Simulation summary

formula & symmetry & observed & theory & E_form [eV per atom] \\
\hline
Mn7SiO12 & I41/acd & formation enthalpy = -4260 kJ/mol (braunite, 298.15 K) & r2SCAN0 & -2.3 \\
rocksalt YbSe & - & formation enthalpy = -443.9 kJ/mol (298 K, mean of second and third law, EuSe thermal functions used, Knudsen weight loss) & PBE & -1.9 \\
V6O13 & C2/m & formation enthalpy = -1062 kcal/mol (298 K) & optB88-vdW & -2.6 \\
Ca4PrO(BO3)3 & Cm & - & r2SCAN+D3 & -3.2 \\
Yb2Ni12P7 & P-6 & - & revPBE+D3 & -0.9 \\
cubic GaV4S8 & - & - & HSE06+D3 & -1.2 \\
karrooite (MgTi2O5) & Cmcm & formation enthalpy = -2509 kJ/mol (298 K, NIST-JANAF thermochemical tables) & r2SCAN+D3 & -3.3 \\
clinopyroxene LiCrGe2O6 & P2_1/c & - & r2SCANh & -2.1 \\
Ba2Cu3O4Cl2 & I4/mmm & - & LAK & -1.9 \\
stannite Cu2CdSnSe4 & - & - & PBE & -0.4 \\
CeSn3 & Pm-3m & formation enthalpy = -234.4 kJ/mol (powder, direct calorimetry) & optB88-vdW & -0.5 \\
Cs2Ag2TiS4 & P4_2/mcm & - & HSE06 & -1.1 \\
TlGaTe2 & I4/mcm & - & OFR2 & -0.4 \\
Heusler Rh2CuSn & Fm-3m & - & SCAN & -0.3 \\
filled skutterudite LaOs4Sb12 & - & - & r²SCAN & -0.3 \\
hexagonal TiB2 & - & formation enthalpy = -72 kcal/mol (298 K) & SCAN & -1.1 \\
Cs2CrO4 & Pnma & formation enthalpy = -341.57 kcal/mol (298 K) & PBE & -2.1 \\
D019 Mn3Ge & - & - & LDA & 0.0 \\
InCl3 & C2/m & formation enthalpy = -128.4 kcal/mol (298 K) & rVV10 & -1.3 \\
brownmillerite-type Ca2Fe2O5 & - & formation enthalpy = -511.3 kcal/mol (298 K) & PET-OMATPES (a learned potential that was trained on r2SCAN), at its own relaxed structure and not DFT's & -2.3 \\
bowieite (Rh2S3) & - & formation enthalpy = -0.54406 eV/atom (298 K) & optB88-vdW & -0.6 \\
rhombohedral Cs4PbBr6 & - & - & BLYP & -1.7 \\
Bi2O2Se & I4/mmm & formation enthalpy = -437.7 kJ/mol (298 K, temperature dependence of measured decomposition pressure) & vdW-DF3-opt2 & -1.1 \\
L12 Mn3Ir & Pm-3m & - & BLYP & -0.2 \\